Calculated properties

At the HSE06@PBE level, M'-yttrium tantalate (space group P2/c, #13) (-2.4% biaxial strain in the (001) plane) shows a theoretical E$_{gap}$ of 5.91 eV. Experimentally, YTaO4 (P2/c) has an optical gap of 5.1 eV (at an unstated temperature, from absorption and luminescence, on a powder).

At the PBE+U level, orthorhombic Ba$_3$Ti$_2$SnO$_9$ (space group Cmmm, #65) shows a m$_h$* (harmonic average over directions) of 1.129 m_e.

At the DFT (PBEsol) level, Mo2SiGe3 (space group Pm) (+3% biaxial strain in the (001) plane, other dimensions held) shows a density of electronic states g(E) within roughly 0.4 eV on either side of the Fermi level of 0.146 states/eV per atom, a strain energy of 32.60 meV per atom and an average in-plane normal stress (+ tensile, − compressive) of 10.91 GPa.

At the PET-MAD-S 1.6+D3(BJ) (machine-learned potential) level, hexagonal MoSeTe (space group P$\bar{6}$m2, #187) shows an E$_{form}$ of -0.51 eV/atom.

According to DFT (PBEsol), tetragonal InGa$_2$B$_2$N$_5$ (space group I$\bar{4}$m2, #119) has a static relative permittivity of 14.3.

At the MACE-MPA-0 (machine-learned potential) level, Sr2TiMnO6 (space group P4/mmm) (P4/mmm order with 67% unlike pairs) shows a ΔE vs. Fm$\bar{3}$m order of 15.20 meV per atom.

At the rSCAN level, tetragonal Na$_4$MnN$_2$S (space group P4/mmm, #123) shows a theoretical E$_{gap}$ of 0.00 eV.

According to DFT (PBE), cubic Ni$_2$Hg$_3$Ge (space group Fd$\bar{3}$m, #227) has a maximum local spin moment of 0.000 μ_B.

According to DFT (r2SCAN), orthorhombic BaSnZr$_2$O$_6$ (space group Cmcm, #63) has a V/N of 14.8 A^3/atom.

At the DFT (r2SCAN) level, monoclinic Ge$_2$BiSb$_3$Te$_8$ (space group Cm, #8) shows an E$_{form}$ of 0.03 eV/atom.

According to DFT (PBEsol), fcc copper has a shear sound speed (polycrystalline) of 2.511 km/s and a Debye characteristic temperature from elastic data of 373.5 K. In experiments on it, the transverse speed of sound is 2325 m/s, or 2.325 km/s (298 K, annealed) and the Debye temperature is 315 K (3-layer polytype, calorimetric, Debye curve matched to heat capacity at half of 3R).

According to MACE-MPA-0 (machine-learned potential), FeCo3 (space group Pmm2) has a V/N of 11.2 A^3/atom.